Simulation summary

Calculations on orthorhombic Ga₂NP (Pmn2₁) with DFT (PBEsol) yield a volume of 15.3 Å³ per atom.

With PET-MAD-S 1.6 (machine-learned potential), we obtain for monoclinic Zn₄La₄SiGe₃ (C2) a volume of 23.0 Å³ per atom.

With PET-OMat-S (machine-learned potential), we obtain for Co5Al6 (Immm) (+1.6% uniaxial strain along [100]) a volume of 12.6 Å³ per atom.

With SevenNet-0 (machine-learned potential), we obtain for cubic TaAlBa₂O₆ (Fm3̄m) a volume of 13.1 Å³ per atom.

Calculations on trigonal AlIn₃NAs₃ (P3m1) (+1.2% biaxial strain parallel to (0001)) with HSE06 hybrid DFT yield a volume of 24.0 Å³ per atom.

Calculations on monoclinic Ga₂Ni₄La₃ (C2/m) with r2SCAN meta-GGA yield a volume of 19.5 Å³ per atom. When it is measured, the volume is 19.89 Å³/atom (diffraction).

Calculations on SrCa3Cu4 (P3m1) with r2SCAN+rVV10 yield a volume of 27.1 Å³ per atom.

With r2SCAN+rVV10, we obtain for NiAs-type SnIr a volume of 19.2 Å³ per atom. In experiments on it, the volume is 19.05 Å³/atom (diffraction).

With EAM (force field), we obtain for orthorhombic Ni₃Co₄Pt (Pmm2) a volume of 11.4 Å³ per atom.

Calculations on chalcopyrite InCuS₂ (I4̄2d) (at 4.5 GPa) with CHGNet 0.3.0+D3(BJ) (machine-learned potential) yield a volume of 19.8 Å³ per atom. Measurements on InCuS2 (I-42d) at ambient pressure find a volume of 21.04 Å³/atom (diffraction).

Calculations on ScFeC2 (Amm2) (-0.8% biaxial strain in the (001) plane) with DFT (PBEsol) yield a volume of 10.2 Å³ per atom.

With DFT (PBEsol), we obtain for monoclinic Sn₂NiCuAg₄ (Pm) (uniaxial [100] strain of -1%) a volume of 16.5 Å³ per atom.

Calculations on hexagonal Ti₃ErN₄ (P6₃/mmc) with DFT (PBEsol) yield a volume of 10.2 Å³ per atom.

Calculations on monoclinic Pd₇Nb₂ (C2/m) with DFT (PBEsol) (remark: doubtful: it relaxed to a cell whose proportions differ from the given one's by over 8%) yield a volume of 15.3 Å³ per atom.

Calculations on rhombohedral SnZrHfS₆ (R3̄) with r2SCAN+D3(BJ) yield a volume of 22.8 Å³ per atom.

Calculations on orthorhombic SnY₄La₄Ge₃O₂ (Amm2) with MACE-MPA-0 (machine-learned potential) yield a volume of 25.2 Å³ per atom.